Calculated properties

* Ga$_2$SSe (P6$_3$mc, hexagonal): r2SCAN+rVV10 V/N 23.1 Å^3/atom
* Nd$_2$Os$_3$Si$_9$Sr (Fmm2, orthorhombic), (100) face: DFT-r2SCAN γ$_{surf}$ 1.44 J/m²
* N$_9$Ta$_7$ (P321, trigonal), (0001) face, slab: large: RPBE E$_{ads}$(H) from RPBE -1.46 eV
* Mo$_2$STe$_3$ (P6$_3$/mmc, hexagonal): r2SCAN+rVV10 magnetization M 0.00 μB/atom
* I$_6$Li$_2$Th (P-31c, trigonal), (10-10) face, slab: large: the study of adsorption in HSE06+D4 (starting from r2SCAN+rVV10's structures) energy of adsorption of CO from the D4-corrected HSE06 hybrid functional -0.37 eV
* TlScTeO6 (P321): the study of doping limits (r2SCAN, against HSE06's band edges) p-type pinning level E$_{pin}$ − E$_{VBM}$ 1.64 eV, depth of the n-type pinning level below the bottom of the conduction band -0.77 eV
* Cu$_2$OTi$_4$ (Fd-3m, cubic): DFT-r2SCAN (remark: the magnetic order is undecided) magnetization M 0.32 μB/atom
* H$_{10}$MgRb$_2$Si$_2$Zn$_2$ (P-1, triclinic): a fit to the RPA's screening (on r2SCAN's bands) range-separation parameter 1.11 Å⁻¹
* C$_3$Lu$_2$ScY (P222$_1$, orthorhombic), (100) face: r2SCAN+rVV10 semilocal IP 3.26 eV, semilocal EA 2.57 eV
* AgGa$_2$Hf$_7$ (P4/mmm, tetragonal), neutral gallium-site vacancy (V$_\text{Ga}$): DFT-r2SCAN total magnetic moment difference (cell with one vacancy minus perfect cell) 0.00 μ_B
* BO$_5$V$_3$ (P2$_1$2$_1$2, orthorhombic), (201) face: DFT-r2SCAN r2SCAN molecular adsorption energy of H$_2$ -0.33 eV
* CaGeMn$_2$Na$_2$O$_{12}$V$_2$ (I4$_1$/acd, tetragonal): DFT-r2SCAN maximum local magnetic moment 3.24 μ_B, lowest energy among non-FM spin configurations, referenced to FM -7.4 meV per magnetic atom
* Ni$_3$O$_8$P$_2$ (Cmce, orthorhombic): DFT-HSE06 theoretical band gap 4.91 eV; vs expt.: Ni3O8P2 (P21/c): band gap = 4.74 eV (powder, diffuse reflectance)
* HfZrFe4Si2 (P4/mmm), (100) surface, no spin: DFT-r2SCAN (remark: may be polar) γ$_{surf}$ 2.50 J/m²
* CoSi$_2$TcTh (I-4m2, tetragonal), (001) face, without spin polarization: DFT-r2SCAN γ$_{surf}$ 1.63 J/m²
* As$_2$Ca$_{10}$S$_7$ (Cmc2$_1$, orthorhombic), (130) face: DFT-r2SCAN γ$_{surf}$ 0.55 J/m²
* Mo$_2$NiPt (Pmma, orthorhombic): DFT-r2SCAN magnetization M 0.00 μB/atom
* MoTe$_4$W (Pm, monoclinic): vdW-DF-cx formation energy per atom -0.16 eV per atom
* Co$_3$GeNi$_3$P$_2$ (P-62m, hexagonal): DFT (LDA) elastic shear modulus 70 GPa, E-modulus 192 GPa
* BiInO$_3$ (Pnma, orthorhombic): DFT-HSE06 theoretical minimum direct energy gap 3.87 eV, theoretical band-gap energy (incl. SOC) 3.42 eV
* PbPd$_5$ (R-3m, rhombohedral): DFT-r2SCAN bulk modulus B$_0$ 157 GPa
* Cs$_2$Te$_2$Zn (Ibam, orthorhombic): DFT-r2SCAN calculated density 4.49 g/cc, E$_{hull}$ (compound itself excluded from the hull) -52 meV atom⁻¹, cohesive energy E$_c$ 2.56 eV per atom
* (As2H4)(H2S)6(As4S4)4 (P-1), neutral As vacancy, As-rich: r2SCAN+rVV10 defect formation enthalpy ΔH$_f$ 0.84 eV
* AlCoSi (F-43m, cubic): DFT-r2SCAN V/N 13.5 Å^3/atom